Compound; Symmetry; System; Method; Remark; Result; observed
monoclinic Mo₂WHfN₄; P2/m; -; DFT (PBE); -; "shortest center-to-vertex distance in the W coordination polyhedron 2.190 Å; d_max from W to its first coordination shell 2.192 Å"; -
Rb3Y2P3; R-3m; -; PET-OMAD-S (machine-learned potential); -; heat of formation -0.44 eV/atom; -
tetragonal CdMn₅Se; P4/mmm; +1.6% (001) biaxial strain, out-of-plane dimension fixed; DFT (PBEsol); -; "DOS within ~0.4 eV of EF 0.844 states/eV per atom; largest atomic spin magnetic moment 3.293 μB; total energy per atom referenced to zero strain 5.378 meV/atom; average in-plane stress (tensile positive) 3.691 GPa"; -
hexagonal gallium(II) sulfide; -; (0001) biaxial strain, ε = -1.5%; PBE+D3; without LO-TO splitting; highest optical phonon frequency at Γ 376 cm-1; unstrained GaS (hexagonal layered, P63/mmc): highest zone-centre phonon = 360 cm⁻¹ (300 K, Raman spectroscopy)
L12 Pt3In; Pm-3m; -; DFT (PBE); -; cell volume per atom 16.7 Å^3/atom; volume = 15.86 Å³/atom (diffraction)
tetragonal AgGaO₂ (silver gallium oxide); P4/mmm; -; DFT-LDA; doubtful: it includes the strain energy of another functional's geometry; heat of formation -0.81 eV/atom; -
WZ aluminum arsenide; -; (10-10) biaxial strain, ε = -2%; WC; -; calculated direct gap Eg,dir 1.509 eV; unstrained AlAs (zincblende, F-43m): smallest direct gap = 3.03 eV (300 K, excitonic gap, photoluminescence)
gamma-silver iodide; -; starting from the I-4m2 structure; hybrid DFT (HSE06); -; calculated energy gap 2.05 eV; band gap = 2.8 eV (zincblende)
Ca2H2ClBr; P4mm; -3% biaxial strain in the (001) plane; PBE+D3(BJ); -; εs 7.9; -
tetragonal CuSnCaO₃; P4mm; -; rev-vdW-DF2; -; cell volume per atom 14.9 Å^3/atom; -
tetragonal HfZrPb₂O₆; P4mm; -; RPBE; -; heat of formation -2.52 eV/atom; -
tetragonal Al₂FeRu; P4/mmm; P = 4 GPa; DFT (PBE); -; "DOS within ~0.2 eV of EF 0.909 states/eV per atom; mean Fermi velocity ⟨vF⟩ 3.564 10⁵ m/s; spin polarization around the Fermi energy -46.98 %"; -
rhombohedral Mn₃CoLi₂O₈; R3m; -; rSCAN; -; net magnetic moment μ 0.43 μB per atom; -
orthorhombic VTiO₄; Pmn2₁; strained +4.5% in shear between [001] and [100]; PET-OMat-S (machine-learned potential); -; "total energy per atom referenced to zero strain 4.905 meV/atom; τ 2.062 GPa"; -
tetragonal ZnNiMn₂; P4/mmm; uniaxially strained by +2% along [100], zero transverse strain; DFT (PBE); -; net magnetic moment μ 1.92 μB per atom; -
CoPSe3; R-3; -; DFT (r2SCAN); doubtful: it includes the strain energy of another functional's geometry; heat of formation -0.18 eV/atom; -
La2YAlO6; P4/mmm; at 5 GPa; DFT (PBE); -; cell volume per atom 13.2 Å^3/atom; -
La2Ag3Cu3Al4; Amm2; +1.6% uniaxial strain along [010]; PBE+D3(BJ); -; DOS within ~0.4 eV of EF 0.438 states/eV per atom; -
GeSi3O8; P2/m; -2.4% uniaxial strain along [100]; rev-vdW-DF2; -; "total energy per atom referenced to zero strain 4.295 meV/atom; uniaxial stress (+ tensile, − compressive) -6.629 GPa"; -
GeC; P63/mmc; at 0.5 GPa; r2SCAN+D3(BJ); without LO-TO splitting; highest optical phonon frequency at Γ 873 cm-1; -
orthorhombic CoKO₂; Cmme; +2% (110) biaxial strain, out-of-plane dimension fixed; PET-OMat-S (machine-learned potential); -; "total energy per atom referenced to zero strain 5.360 meV/atom; average in-plane stress (tensile positive) 2.707 GPa"; -
WO3; Pm-3m; -; DFT (PBEsol); without LO-TO splitting; highest optical phonon frequency at Γ 583 cm-1; -
monoclinic ReMoW₂Se₈; Pm; uniaxially strained by +2.4% along [100], zero transverse strain; PBE+D3(BJ); -; "DOS within ~0.4 eV of EF 0.321 states/eV per atom; total energy per atom referenced to zero strain 7.001 meV/atom; uniaxial stress (+ tensile, − compressive) 4.629 GPa"; -
L10 FeNi; -; -; DFT (r2SCAN); -; net magnetic moment μ 1.77 μB per atom; Fe0.5Ni0.5 (alloy, Fm-3m): saturation moment per atom = 1.69 μB (experimental value quoted from Swartzendruber et al.)
rhombohedral ordered In₀.₅Al₀.₅N; R3m; -; DFT (PBE); -; "D_calc 5.322 g/cm3; average nearest-neighbor distance 1.965 Å; unit cell dimension a 3.330 Å; c-axis lattice parameter 16.55 Å; ⟨d⟩ from the In site to its 4 NNs 2.139 Å"; -
orthorhombic NiCoFe; Pmm2; -; DFT (PBE); doubtful: it includes the strain energy of another functional's geometry; heat of formation -0.01 eV/atom; -
Zr4NbN5; Immm; -; DFT (PBEsol); -; "D_calc 7.602 g/cm3; average nearest-neighbor distance 2.247 Å; unit cell dimension a 3.191 Å; unit-cell edge length b 4.526 Å; c-axis lattice parameter 15.97 Å; ⟨d⟩ from the Zr site to its 6 NNs 2.263 Å"; -
ordered SnS₀.₅Se₀.₅; -; two-dimensional (2D) nanosheet; DFT (PBE); -; conduction-band effective mass 0.19 m_e; -
cubic InLi₂Tm; Fm-3m; -; PBE+U; doubtful: the cell isn't fully relaxed; net magnetic moment μ 0.38 μB per atom; -
ScGe2SbTe5; P3m1; +3% biaxial strain in the (0001) plane; DFT-LDA; -; "total energy per atom referenced to zero strain 13.50 meV/atom; average in-plane stress (tensile positive) 2.474 GPa"; -
cubic PTO; Pm-3m; P = 5 GPa; PBE+SOC; -; calculated energy gap 1.54 eV; -
rhombohedral ordered AlP₀.₂As₀.₈; R3m; -; PET-OMAD-S (machine-learned potential); -; cell volume per atom 22.4 Å^3/atom; -